Simulation summary

PBEsol gives Hg8S5Se3 [P3m1, #156] (remark: doubtful) a formation energy of -0.2 eV per atom. LDA predicts that BaCaO8W2 [I-4, #82] has a formation energy of -3.0 eV per atom. PET-OMat-S (machine-learned potential) predicts that Ce2NiSi3 [P-6m2, #187] has a formation energy of -0.7 eV per atom. LDA gives CSn [P63mc, #186] ((0001) biaxial strain, ε = +1%) an electron effective mass of 0.09 electron masses. PBE+D3(BJ) gives GeN2Zn [P-6m2, #187] (at the lattice parameters of ZnSiN2) a density of states within about 0.2 eV of the Fermi level of 0.277 states/eV per atom and a mean Fermi velocity of 4.345 10⁵ m/s. vdW-DF-C09 predicts that Mg3VO4 [Pm-3m] has a formation energy of -2.7 eV per atom. PBEsol gives L12 Ag3Au [Pm-3m, #221] (at the lattice parameters of Ag3In) a bulk modulus of 91 GPa. SevenNet-0 (machine-learned potential) gives BiPb2 [P6/mmm, #191] an elastic constant C11 of 46.58 GPa, an elastic constant C12 of 43.62 GPa, an elastic constant C13 of 30.00 GPa, an elastic constant C33 of 71.13 GPa and an elastic constant C44 of -1.60 GPa. vdW-DF predicts that MgO3V [Cmcm, #63] has a magnetic moment of 0.2 μB per atom. SevenNet-0 (machine-learned potential) predicts that Nb3O8V [Cmmm, #65] (-1% strain applied along the [010] axis) (remark: not the ground state) has an energy relative to the unstrained cell of 0.792 meV/atom and a uniaxial stress, positive in tension of -2.100 GPa. When GaP (F-43m) is measured, the volume is 20.24 Å³/atom (diffraction). PBE+D3 gives zinc-blende GaP a volume of 21 Å³ per atom. PBE predicts that GeSiTi [F222, #22] (-2% strain applied along the [001] axis) has a lattice constant a of 4.966 Å, a lattice constant b of 8.485 Å, a lattice constant c of 8.526 Å, a density of 5.494 g/cm³, a mean distance to the nearest neighbour of 2.565 Å and a shortest distance from Ti to its first shell of neighbours of 2.564 Å.